HSE06 hybrid DFT gives tetragonal scheelite BiVO4 (I41/a, #88) a calculated smallest valence-to-conduction band separation at the same k-point of 3.33 eV. HSE06 hybrid DFT predicts that tetragonal ordered Mg0.2Zn0.8Se (I-4, #82) has a calculated smallest valence-to-conduction band separation at the same k-point of 2.58 eV, a mass per unit volume of 4.75 g/cm^3 and an E_compound − E_competing phases of 8 meV/atom. HSE06 hybrid DFT gives triclinic LiLa5Si4ON10 (P1, #1) a calculated smallest valence-to-conduction band separation at the same k-point of 3.48 eV. HSE06 hybrid DFT gives orthorhombic CdP2 a calculated smallest valence-to-conduction band separation at the same k-point of 2.43 eV. As measured, CdP2 (P43212) has a band gap of 2.02 eV (single crystal, 293 K). HSE06 hybrid DFT gives K2HfSi3O9 (P63/m) a calculated smallest valence-to-conduction band separation at the same k-point of 6.78 eV, a calculated band-gap energy (incl. SOC) of 6.58 eV, a mass per unit volume of 3.77 g/cm^3 and an E_compound − E_competing phases of -15 meV/atom. HSE06 hybrid DFT gives monoclinic Ag2Ga2TeSe3 (C2, #5) a calculated smallest valence-to-conduction band separation at the same k-point of 1.32 eV. HSE06 hybrid DFT predicts that hexagonal Ba3GaN3 (P63/m, #176) has a calculated smallest valence-to-conduction band separation at the same k-point of 1.28 eV and a calculated band-gap energy (incl. SOC) of 1.17 eV. HSE06 hybrid DFT gives trigonal ordered MoSe0.5S1.5 (P3m1, #156) a calculated smallest valence-to-conduction band separation at the same k-point of 1.62 eV. HSE06 hybrid DFT gives monoclinic Sr2GdIrO6 (C2/m, #12) a calculated smallest valence-to-conduction band separation at the same k-point of 0.96 eV. r2SCANh predicts that chalcopyrite CdSiAs2 (I-42d, #122) has a calculated smallest valence-to-conduction band separation at the same k-point of 1.61 eV, a calculated band-gap energy (incl. SOC) of 1.57 eV, a mass per unit volume of 5.07 g/cm^3 and an E_compound − E_competing phases of -52 meV/atom. As measured, CdSiAs2 (I-42d) has a band gap of 1.51 eV (chalcopyrite), a band gap of 1.6 eV and a density of 5.12 g/cm³ (chalcopyrite, 298 K, X-ray). HSEsol predicts that CuAu-type In0.5Ga0.5As has a calculated smallest valence-to-conduction band separation at the same k-point of 0.70 eV, a calculated band-gap energy (incl. SOC) of 0.58 eV, a mass per unit volume of 5.58 g/cm^3 and an E_compound − E_competing phases of 22 meV/atom. Measurements on In0.5Ga0.5As (alloy, F-43m) find a band gap of 0.72 eV (polycrystal, 300 K, direct, n = 5e16 to 2.5e18 cm-3, photoconductivity). r2SCANh predicts that monoclinic Ti2Si2O7 (C2/m, #12) (spin polarisation off) has a calculated smallest valence-to-conduction band separation at the same k-point of 1.51 eV and a mass per unit volume of 3.67 g/cm^3. HSE06 hybrid DFT predicts that hexagonal CaAl2P2 (P63/mmc, #194) has a calculated smallest valence-to-conduction band separation at the same k-point of 2.47 eV, a mass per unit volume of 2.43 g/cm^3 and an E_compound − E_competing phases of 17 meV/atom. HSE06 hybrid DFT gives rhombohedral CaSn4Te5 (R-3m, #166) a calculated smallest valence-to-conduction band separation at the same k-point of 0.57 eV. r2SCANh predicts that SiSe (Cmc21) has a calculated smallest valence-to-conduction band separation at the same k-point of 1.09 eV, a calculated band-gap energy (incl. SOC) of 1.00 eV, a mass per unit volume of 3.48 g/cm^3 and an E_compound − E_competing phases of 56 meV/atom. HSE06 hybrid DFT gives ScInSe2 (R-3m) a calculated smallest valence-to-conduction band separation at the same k-point of 1.46 eV. HSE06 hybrid DFT predicts that orthorhombic Y3BiO7 (Cmcm, #63) has a calculated smallest valence-to-conduction band separation at the same k-point of 3.12 eV. HSE06 hybrid DFT predicts that monoclinic SnV4O12 (C2, #5) has a calculated smallest valence-to-conduction band separation at the same k-point of 4.30 eV. HSE06 hybrid DFT predicts that delafossite CuGaO2 has a calculated smallest valence-to-conduction band separation at the same k-point of 3.88 eV. When CuGaO2 (Pna21) is measured, the band gap is 1.47 eV (powder, diffuse reflectance absorption edge). HSE06+D3 gives rhombohedral CdInPS (R3m, #160) a calculated smallest valence-to-conduction band separation at the same k-point of 1.68 eV, a mass per unit volume of 4.89 g/cm^3 and an E_compound − E_competing phases of 14 meV/atom. HSE06 hybrid DFT predicts that monoclinic LaY3Sc4O12 (Pm, #6) has a calculated smallest valence-to-conduction band separation at the same k-point of 6.19 eV, a calculated band-gap energy (incl. SOC) of 6.18 eV, a mass per unit volume of 5.17 g/cm^3 and an E_compound − E_competing phases of 31 meV/atom. HSE06 hybrid DFT predicts that rhombohedral ordered Mg0.8Cd0.2S (R3m, #160) has a calculated smallest valence-to-conduction band separation at the same k-point of 3.34 eV, a mass per unit volume of 2.64 g/cm^3 and an E_compound − E_competing phases of 22 meV/atom. HSE06 hybrid DFT predicts that orthorhombic ordered MgSe0.8S0.2 (Cmc21, #36) has a calculated smallest valence-to-conduction band separation at the same k-point of 3.73 eV, a mass per unit volume of 3.05 g/cm^3 and an E_compound − E_competing phases of 5 meV/atom. HSE06 hybrid DFT gives cubic Ca3BiI3 (Pm-3m, #221) a calculated smallest valence-to-conduction band separation at the same k-point of 2.05 eV, a mass per unit volume of 4.45 g/cm^3 and an E_compound − E_competing phases of 13 meV/atom.